Computed values

PET-OMat-S (machine-learned potential) predicts that Zn3Al2S5Se (R3) (+2% biaxial strain parallel to (0001)) has a V/N of 22 Å3/atom.
HSE predicts that Pb2SnSTe2 (I4/mmm) (at 3 GPa) has a V/N of 30 Å3/atom.
GGA-PBEsol predicts that Cr5Ga2C3 (R-3m) has a V/N of 10 Å3/atom.
rev-vdW-DF2 gives SbInPAs (R3m) (remark: doubtful: the cells may differ in a second way, such as a distortion that only some of them made, so their differences needn't come from the stated change) a V/N of 30 Å3/atom.
r2SCAN+SOC gives Cs2InCl5 (P4/mmm) a V/N of 36 Å3/atom.
GGA-PBEsol gives BaTiF6 (barium fluorotitanate) (R-3m) a V/N of 14 Å3/atom.
GGA-PBEsol predicts that Hf3Mo4 (I4/mmm) has a V/N of 17 Å3/atom.
SevenNet-0 (machine-learned potential) predicts that SnPbGe2 (Pmn2_1) has a V/N of 32 Å3/atom.
MS-PBEl gives CoPtNi3Al3 (P4mm) a V/N of 12 Å3/atom.
r2SCAN+D3(BJ) predicts that ordered WS1.5Se0.5 (Cm) (+1.2% biaxial strain parallel to (100)) has a V/N of 19 Å3/atom.
LAK predicts that VAgCd2 (P4/mmm) has a V/N of 20 Å3/atom.
GGA-PBEsol predicts that ZrNb3Si2 (Fmm2) (-1% biaxial strain in the (010) plane) has a V/N of 16 Å3/atom.
SevenNet-l3i5 (machine-learned potential) gives Cu3RuF7 (Cm) a V/N of 13 Å3/atom.
r2SCAN+D3(BJ) predicts that ZrSi3S8 (C2/m) has a V/N of 19 Å3/atom.
GGA-PBEsol predicts that Y4CNS2 (P2/m) (+0.8% biaxial strain parallel to (001)) has a V/N of 18 Å3/atom.
SevenNet-0 (machine-learned potential) gives rock-salt yttrium monoselenide (at p = 4.5 GPa) a V/N of 23 Å3/atom. Measurements on YSe (Fm-3m) at ambient pressure find a volume of 23.19 Å³/atom (diffraction).